DFT (PBEsol) predicts that In in Fm-3m has an atomic volume of 25.4 Å³/atom. Experiment gives In (I4/mmm) a volume of 26.02 Å³/atom (diffraction).
DFT (PBE) gives RhCo in P-3m1 a formation energy per atom of 0.05 eV/atom.
GFN1-xTB (tight binding) predicts that In5ScN6 in P31m (on the lattice of In5AlN6) has a G_Hill of 27.57 GPa, an aggregate Young's modulus Y (VRH) of 70.11 GPa, a second-order elastic constant C11 of 98.48 GPa, a second-order elastic constant C12 of 36.66 GPa, a second-order elastic constant C13 of 22.37 GPa and a second-order elastic constant C33 of 101.5 GPa.
revTPSS gives AgCuGeTe3 in Cm (remark: doubtful: it includes the strain energy of another functional's geometry) a formation energy per atom of 0.02 eV/atom.